Crystal  Symmetry  Case  Functional  Remark  Result  measured
AgMo  Pm-3m, cubic  -  PBE  -  atomic volume 16.7 Å^3/atom  -
Pb2GeS3  P-3m1  +1.2% biaxial strain in the (0001) plane  SevenNet-l3i5 (machine-learned potential)  -  strain energy per atom 1.720 meV atom⁻¹; direction-averaged in-plane stress σip (positive for tension) 0.929 GPa  -
rutile MgF2  P42/mnm  started as rutile  PET-MAD-S 1.6 (machine-learned potential)  -  atomic volume 10.8 Å^3/atom  volume = 10.73 Å³/atom (diffraction)
As4Cd2SbV  Pmm2, orthorhombic  -  PBEsol  without LO-TO splitting  highest optical phonon frequency at Γ 347 cm⁻¹  -
Sn2Sb2Se5  Cm  -1% uniaxial strain along [100]  PBE  -  strain energy per atom 0.460 meV atom⁻¹; uniaxial tensile stress (negative in compression) -0.485 GPa  -
LiNaS2  P63/mmc, hexagonal  +3% biaxial strain in the (0001) plane  revTPSS  -  calculated energy band gap 1.32 eV  -
cubic double perovskite Ba2CaO6Os  -  -  PBE  -  atomic volume 15.0 Å^3/atom  volume = 14.60 Å³/atom (diffraction)
orthorhombic LiMgN  -  -3% biaxial strain in the (100) plane  PBEsol  without LO-TO splitting  highest optical phonon frequency at Γ 652 cm⁻¹  -
HfSSe  P2/m, monoclinic  +1% uniaxial strain along [001]  LDA  -  calculated energy band gap 0.34 eV  -
In3GaP2As2  Amm2  -  GLLB-SC  -  calculated minimum vertical band gap 0.626 eV  -
HfSTe  -  sheet  PBEsol  -  WF 4.96 eV  -
Cu2AsBr  R3m  -  PBE+D3  -  second-order elastic constant C13 52.86 GPa; second-order elastic constant C33 135.7 GPa; second-order elastic constant C44 12.22 GPa; VRH Poisson's ratio 0.421; vL (polycrystal) 3.406 km/s; transverse sound velocity vt of the polycrystalline aggregate 1.259 km/s  -
B2 CoAl  Pm-3m  -  PBEsol  -  atomic volume 11.3 Å^3/atom  -
Pt2TaTe8Zr  P2/m, monoclinic  -  PBEsol  -  DOS within ~0.4 eV of EF 0.608 states/eV per atom  -
CdSSeZn  Pm, monoclinic  -1% uniaxial strain along [010]  PBEsol  -  mh* (harmonic average over directions) 0.228 m_e  -
HfTaNb2N4  P2/m  -  SCAN  -  atomic volume 10.8 Å^3/atom  -